DFT results

SrAu2AgZn2 [P-3m1, No. 164], (10-10) face, t_film = 7.7 Å | r²SCAN | calculated band gap 0.00 eV
Sr3YZn4 [P4/mmm, No. 123], (1 1 0) face, t_film = 7.9 Å | HSE | calculated band gap 0.00 eV
LaSnO, (100)-oriented film, ca. 10 Å thick, in the ordered crystal's own setting, outermost La sites occupied by Gd | r²SCAN | calculated band gap 0.00 eV
orthorhombic MnCoGe | DFT-LDA | calculated band gap 0.00 eV
Ta2CSeTe [P3m1] | r²SCAN | calculated band gap 0.00 eV
Ni6Mn5Fe [C2/m, No. 12] | HSE | calculated band gap 0.00 eV
Sc8Hf2Zr [P-1, No. 2], (0 0 1) face, t_film = 13.7 Å | HSE | calculated band gap 0.00 eV
TaCoNi [I4mm, No. 107], (1 0 0) face, t_film = 7.8 Å | GGA-PBEsol | calculated band gap 0.00 eV
Rh3Ni [Pmmm] | HSE | calculated band gap 0.00 eV
NiCuTe [P4/nmm, No. 129], (0 0 1) face, t_film = 11.5 Å | HSE | calculated band gap 0.00 eV
BaSrGe3 [Cmcm], (001) surface, 10.5 Å film | optB88-vdW | calculated band gap 0.00 eV
Cs2SrZn2Se4 [C2/m], (010) surface, 8.4 Å film | MS0 | calculated band gap 1.95 eV
AuTe2Br [P1, No. 1] | BEEF-vdW | calculated band gap 0.00 eV
Fe3Ni4 [Immm], (110) surface, 10.1 Å film | GGA-PBEsol | calculated band gap 0.00 eV
LaRhSn2 [Cmcm] | HSE12 | calculated band gap 0.00 eV
Tl2TiO3 [Pnma, No. 62], (1 0 0) face, t_film = 18.9 Å | N12-SX (remark: doubtful: the cells may differ in a second way, such as a distortion that only some of them made, so their differences needn't come from the stated change) | calculated band gap 3.18 eV
CaNi3 [R-3m, No. 166] | GGA-PBEsol | calculated band gap 0.00 eV; vs lab value: band gap = 0 eV (a metal, no gap)
Pb3Zn2S2Te3 [Cm, No. 8], (0 1 0) face, t_film = 4.1 Å | HSE | calculated band gap 2.25 eV
Pd3S2 [R32, No. 155] | TASK | calculated band gap 0.00 eV
PuRu [Pm-3m, No. 221] | GGA-PBEsol (remark: doubtful) | calculated band gap 0.00 eV
Y6C2PS3 [C2/m, No. 12], (0 1 0) face, t_film = 11.3 Å | HSE12 | calculated band gap 0.00 eV
La2PtPd [R-3m, No. 166], (11-20) face, t_film = 6.3 Å | HISS | calculated band gap 0.00 eV
SrTa2O6 [P-31m, No. 162], (11-20) face, t_film = 10.6 Å | r²SCAN | calculated band gap 4.68 eV; vs lab value: bulk SrTa2O6 (Pnma): band gap = 4.4 eV (powder, diffuse-reflection absorption spectroscopy)
TiCoPtGa, (100)-oriented film, film thickness ~10 Å | r²SCAN | calculated band gap 0.00 eV